First-principles data

Crystal & Space group & Case & Theory & Volume [Å³/atom] & measured \\
\hline
Co13Ga3 & Amm2 & - & DFT-r2SCAN & 11.3 & - \\
tetragonal K$_{3}$Zn$_{2}$HF$_{6}$ & I4/mmm, #139 & - & DFT-r2SCAN & 14.2 & - \\
Ti2NbZn & I4/mmm & - & DFT-r2SCAN & 16.4 & - \\
hexagonal Sc$_{2}$Co$_{3}$Si & P6$_{3}$/mmc, #194 & NSP calculation & r2SCAN+rVV10 & 13.2 & Sc2Co3Si (P63/mmc): volume 13.96 Å³/atom (diffraction) \\
hcp Tm & - & NSP calculation & DFT-r2SCAN & 30.3 & Tm (P63/mmc): volume 30.27 Å³/atom (diffraction) \\
K2Zn2O3 & P21/c & - & DFT-r2SCAN & 14.8 & - \\
orthorhombic SrMgAg & Pnma, #62 & - & DFT-r2SCAN & 27.8 & - \\
tetragonal Sc$_{2}$Pt$_{9}$Sb & P4/mmm, #123 & - & r2SCAN+rVV10 & 15.8 & - \\
orthorhombic Tl$_{2}$TeS$_{3}$ & Pnma, #62 & - & r2SCAN+rVV10 & 27.2 & volume 27.41 Å³/atom (293 K, diffraction) \\
orthorhombic Hf$_{24}$GaGe$_{15}$ & Imm2, #44 & - & DFT-r2SCAN & 18.8 & - \\
tetragonal TaIr$_{5}$Al$_{4}$ & P4/mmm, #123 & - & r2SCAN+rVV10 & 13.8 & - \\
hexagonal V$_{2}$InN & P6$_{3}$/mmc, #194 & - & DFT-r2SCAN & 13.6 & - \\
ErPdSi & Pmmn & - & DFT-r2SCAN & 18.2 & - \\
rhombohedral As$_{2}$Te$_{2}$S & R$\bar{3}$m, #166 & - & rev-vdW-DF2 & 25.6 & - \\
Ag8ScAl7O16 & P1 & - & DFT-r2SCAN & 13.0 & - \\
monoclinic Be$_{2}$Ge$_{2}$AsP$_{3}$ & C2, #5 & - & DFT-r2SCAN & 18.0 & - \\